Ba$_5$Cl$_2$Br$_8$ [P4/n, no. 85]
functional: DFT (PBEsol)
elastic constant C33: 23.41 GPa
elastic constant C44: 12.18 GPa
Poisson's ratio (Hill average): 0.300
longitudinal speed of sound in a polycrystal: 2.941 km/s
transverse speed of sound in a polycrystal: 1.571 km/s
elastic Debye temperature: 161.6 K

Bi$_2$Sb$_2$Se$_3$TeS$_2$, nanosheet
functional: DFT (PBE)
lattice constant a: 4.111 Å
lattice constant b: 7.125 Å
mean distance to the nearest neighbour: 2.827 Å
height between the outermost atoms: 7.248 Å

HfSiO$_4$ (hafnium silicate) [Pmc2$_1$, no. 26]
functional: MACE-MPA-0 (machine-learned potential)
volume: 17 Å³/atom
lab value: HfSiO4 (I41/amd): volume = 10.73 Å³/atom (diffraction)

Ba$_2$HgH$_6$ [I4/mmm, no. 139]
functional: PET-OMAD-S (machine-learned potential)
shear modulus (Hill average): 20.85 GPa
Young's modulus (Hill average): 51.81 GPa
elastic constant C11: 70.22 GPa
elastic constant C12: 7.95 GPa
elastic constant C13: 25.28 GPa
elastic constant C33: 45.47 GPa

cubic KBaF3 [Pm-3m]
functional: PET-MAD-S 1.6 (machine-learned potential)
volume: 20 Å³/atom

Mo3ReS5Se3 [Pm, monoclinic], +0.75% biaxial strain in the (001) plane
functional: PBE+D3(BJ)
density of states within about 0.4 eV of the Fermi level: 0.271 states/eV per atom
energy relative to the unstrained cell: 1.225 meV/atom
mean in-plane stress, positive in tension: 1.691 GPa

Zn$_2$SnGeO$_6$ [R3, no. 146]
functional: rigid-ion Morse (force field)
bulk modulus: 165 GPa

RhCoNi$_2$ [C2/m, no. 12]
functional: DFT (PBEsol)
density of states within about 0.2 eV of the Fermi level: 1.238 states/eV per atom
mean Fermi velocity: 2.899 10⁵ m/s
spin polarisation near the Fermi level: -46.53 %
largest spin moment on one atom: 1.679 μB

Pb$_2$TeSe [P4/mmm, no. 123]
functional: rev-vdW-DF2
shear modulus (Hill average): 26.53 GPa
Young's modulus (Hill average): 66.56 GPa
elastic constant C11: 79.72 GPa
elastic constant C12: 49.10 GPa
elastic constant C13: 6.62 GPa
elastic constant C33: 122.1 GPa

HfZrO$_4$ (HZO) [P4/mmm, no. 123]
functional: DFT (PBE)
theoretical smallest direct gap: 3.438 eV

Cd2SeTe [P3m1]
functional: DFT (PBE)
lattice constant a: 4.518 Å
lattice constant c: 7.395 Å
density: 5.481 g/cm³
mean distance to the nearest neighbour: 2.725 Å
shortest distance from Cd to its first shell of neighbours: 2.679 Å
longest distance from Cd to its first shell of neighbours: 2.858 Å

VMo$_4$Si$_{10}$ [I4/mmm, no. 139], uniaxial [001] strain of -0.8%
functional: PET-OMAD-S (machine-learned potential)
energy relative to the unstrained cell: 1.106 meV/atom
uniaxial stress, positive in tension: -3.449 GPa

Ga3AlO6 [R3], -1% biaxial strain in the (0001) plane
functional: DFT (PBE)
lattice constant a: 4.951 Å
lattice constant c: 13.59 Å
density: 5.736 g/cm³
mean distance to the nearest neighbour: 1.916 Å
shortest distance from Al to its first shell of neighbours: 1.888 Å
longest distance from Al to its first shell of neighbours: 1.980 Å

InGa$_2$P$_3$ [Cm, no. 8], uniaxial [100] strain of +1.5%
functional: HSE06@PBE
theoretical band gap: 1.9 eV

LaYAl$_2$O$_6$ [I$\bar{4}$2m, no. 121], (100) in-plane biaxial strain of +3%
functional: PBE0@PBE
theoretical smallest direct gap: 5.873 eV

SnPt$_2$Se$_6$ [P$\bar{3}$m1, no. 164], (0001) in-plane biaxial strain of +3%
functional: r²SCAN+D3(BJ)
strain normal to the (0001) plane: -5.031 %

Pt2Co2GeSi3 [Pm]
functional: DFT (PBE)
remark: doubtful: it includes the strain energy of another functional's geometry
energy of formation: -0.5 eV/atom

AlSn$_2$N [P6$_3$/mmc, no. 194], same cell size and shape as InSn$_2$N
functional: DFT (PBE)
mean distance to the nearest neighbour: 2.671 Å
mean distance from the Al site to its 12 nearest neighbours: 3.428 Å

RuRh [C2/m, no. 12], +1.6% biaxial (100) strain at constant perpendicular cell length
functional: PET-MAD-S 1.6 (machine-learned potential)
energy relative to the unstrained cell: 13.36 meV/atom
mean in-plane stress, positive in tension: 9.496 GPa

TiReTe$_4$ [P$\bar{6}$m2, no. 187]
functional: vdW-DF-cx
density of states within about 0.2 eV of the Fermi level: 0.702 states/eV per atom

CuIn$_2$Al$_3$O$_8$ [Cm, no. 8]
functional: BLYP
largest spin moment on one atom: 0.103 μB

Sr3Hf2SnO9 [P-3m1], +1.6% biaxial strain in the (0001) plane
functional: PET-OMAD-S (machine-learned potential)
energy relative to the unstrained cell: 6.244 meV/atom
mean in-plane stress, positive in tension: 4.536 GPa

MgMn$_2$Se$_4$ [Fd$\bar{3}$m, no. 227], spin polarization neglected
functional: DFT-LDA
volume: 19 Å³/atom

Ta$_2$Te$_3$Se [P3m1, no. 156]
functional: optB88-vdW
volume: 27 Å³/atom